r²SCAN run on rhombohedral AlGaMg3O6 (R3m) finished: volume = 10.8 Å³/atom
PET-OMat-S (machine-learned potential) run on monoclinic silicon carbide (Cm) finished: volume = 11.2 Å³/atom; vs experiment: SiC (R3m): volume = 10.35 Å³/atom (diffraction)
r²SCAN run on rhombohedral Cr3Cu2O8Sb (R-3m) finished: largest spin moment on one atom = 2.940 μB
GGA-PBE run on Sn3Bi2 (Pn-3m) finished: volume = 39.1 Å³/atom
PET-OMAD-S (machine-learned potential) run on cubic NbNiSi (F-43m), at a pressure of 4.5 GPa (remark: without LO-TO splitting) finished: top optical phonon = 315 cm-1
GGA-PBE run on A15 HgTi3 (Pm-3n) finished: volume = 17.6 Å³/atom; vs experiment: volume = 17.44 Å³/atom (diffraction)
HSE run on trigonal ordered Cd0.5Hg0.5Se (P3m1), ε_biax = -4.5% in the (11-20) plane (remark: doubtful: the step to a band edge, which was taken from another method's bands, may not hold here) finished: calculated smallest direct gap = 0.385 eV
PW91 run on Co3Fe (Pm-3m) finished: volume = 11.1 Å³/atom
GGA-PBEsol run on MnNiAg2 (P4/mmm) finished: net moment = 1.06 μB/atom
rSCAN run on Fe3Co4Ni (Amm2) finished: calculated band gap = 0.00 eV
LDA run on tetragonal ordered PbS0.5Se0.5 (P4mm) finished: shear modulus (Hill average) = 28.48 GPa, Young's modulus (Hill average) = 72.82 GPa, Poisson's ratio (Hill average) = 0.278
r²SCAN+rVV10 run on L12 Fe3Pd finished: net moment = 2.29 μB/atom
SCAN run on NaBaZrBiO6 (P4/nmm), -0.5% uniaxial strain along [110] finished: calculated band gap = 1.91 eV
GGA-PBEsol run on rhombohedral Cu3NaO2 (R-3m), at a pressure of 10 GPa (remark: without LO-TO splitting) finished: top optical phonon = 746 cm-1
GGA-PBE run on cubic nickel monoxide (F-43m) (remark: doubtful) finished: volume = 11.3 Å³/atom; vs experiment: NiO (Fm-3m): volume = 9.08 Å³/atom (diffraction)
PET-OMAD-S (machine-learned potential) run on wurtzite aluminium phosphide (P6_3mc), -2% strain applied along the [1-100] axis (remark: without LO-TO splitting) finished: top optical phonon = 438 cm-1